C4H12O3Si (P21/c): calculated and measured properties

Volume. Measurements give 9.08 Å³/atom (100 K, diffraction). Calculations give 8.62 Å³/atom with r²SCAN+rVV10.